DFT results

Measurements on PbS (Fm-3m) find a volume of 26.06 Å³/atom (250 K, diffraction). We ran LDA on galena (PbS) and found that its volume per atom is 24.5 Å^3/atom.
When monoclinic MnO4V (No. 14) ((010) plane strained biaxially by +0.8%) is calculated with LDA, the density of states within about 0.4 eV of the Fermi energy is 0.514 states/eV per atom, the spin polarization near the Fermi level is 1.55 % and the largest local spin magnetic moment μ_spin is 2.766 Bohr magnetons.
When an ultrathin sheet of ordered InTe0.5Se0.5 is calculated with PBE0@PBE (remark: doubtful), the ionisation energy is 6.16 eV.
We ran PBE on trigonal Ag2AuNi3 (No. 164) and found that its largest local spin magnetic moment μ_spin is 0.199 Bohr magnetons, its polarization-averaged intraband plasma energy is 4.326 eV, its basal-plane Drude plasma energy ħω_p is 4.130 eV, its intraband plasma frequency ωp (E ∥ c) is 4.694 eV, its ⟨ρλ⟩ (orientational average) is 9.554 10⁻¹⁶ Ω m² and its basal-plane resistivity scaling figure of merit (ρ0λ) is 10.04 10⁻¹⁶ Ω m².